Simulation summary

germanium; GFN1-xTB (tight binding); average volume per atom 24.4 Å3/atom; vs expt.: volume = 22.64 Å³/atom (298 K, diffraction)
GaAlSb2 [P3m1]; PBE+D3; average volume per atom 29.5 Å3/atom
AlGaInN3 [P3m1], +0.75% (0001) biaxial strain; PET-OMat-S (machine-learned potential); average volume per atom 12.9 Å3/atom
W2SSe3 [P3m1]; GFN1-xTB (tight binding); average volume per atom 18.3 Å3/atom